DFT results

| crystal | symmetry | case | theory | remark | computed E_gap [eV] | lab value |
|---|---|---|---|---|---|---|
| rhombohedral LuOCl | R-3m | - | rev-vdW-DF2 | - | 4.4 | - |
| beta-K2CO3 | C2/c | - | HSE06 | - | 5.5 | - |
| Rb2CuScBr6 | Fm-3m | - | HSE06 | - | 3.5 | - |
| orthorhombic Dy2Pt4Ga3 | Cmce | - | r2SCAN | 4f levels left out | 0.0 | - |
| orthorhombic AuAlSe2 | Ibam | - | r2SCAN+D4 | - | 1.7 | - |
| monoclinic K2S2O7 | C2 | - | HSE06 | - | 7.2 | - |
| yellow-phase CsSnI3 | Pnma | - | HSE06 | - | 2.7 | - |
| CuAu-ordered CuGaS2 | P-4m2 | - | DD-r2SCANH with spin-orbit coupling | - | 1.8 | CuGaS2 (chalcopyrite, I-42d): band gap 2.43 eV |
| monoclinic AgCrTiS4 | P2/m | - | HSE06 | - | 0.7 | - |
| triclinic PbBrCl3 | P-1 | - | HSE06 | - | 3.2 | - |
| rhombohedral KNaC6Cl | R3m | - | r2SCAN+rVV10 | - | 0.0 | - |
| Zr2NS | P63/mmc | - | r2SCAN | - | 0.0 | - |
| orthorhombic Sr2OBr2 | Ibam | - | DD-r2SCANH with spin-orbit coupling | - | 6.2 | - |
| Na2BeTiO4 | I-4 | - | HSE06 | - | 6.3 | - |
| monoclinic Na3Cd2TaO6 | C2/m | - | HSE06 | - | 3.8 | - |
| rhombohedral Sr4BN3F2 | R-3m | - | HSE06 | - | 2.7 | - |
| rhombohedral GeTe | - | start: r²SCAN | GW (G0W0 from r2SCAN) | - | 0.8 | optical gap 0.8 eV (crystalline, approximate absorption edge, probably Burstein-shifted above the true gap) |
| rhombohedral ScInS2 | R-3m | - | HSE06 | - | 0.8 | - |
| monoclinic Na3VF6 | C2/m | - | r2SCAN+U | - | 1.8 | - |
| vacancy-ordered double perovskite Cs2PdBr6 | Fm-3m | - | HSE06 | - | 1.5 | band gap 1.6 eV (vacancy-ordered perovskite, direct) |
| trigonal Bi2Te | P-3m1 | - | PBEsol | - | 0.0 | - |
| Cs2SrO2 | Ibam | - | r2SCAN | - | 2.4 | - |
| BiPO4 | P3221 | - | G0W0 with spin-orbit coupling | - | 5.9 | BiPO4 (phase not stated): band gap 3.85 eV |
| rhombohedral CaThN2 | R-3m | - | HSE06 | - | 2.2 | - |